Measurements on bulk YTaN2O (alloy, Pnma) find a band gap of 2.1 eV (diffuse reflectance).
Q: What does HISS give for the (110) surface of YTaN2O (space group Pmc21) (9.0 Å film)?
A: The calculated lowest direct bandgap is 3.272 eV.